Within PBE, tetragonal BaTiO3 (biaxial ε∥ = -1%, (001) plane) is found to have a volume per atom of 13.5 A^3/atom. Experiment gives unstrained BaTiO3 (P4mm) a volume of 12.85 Å³/atom (diffraction).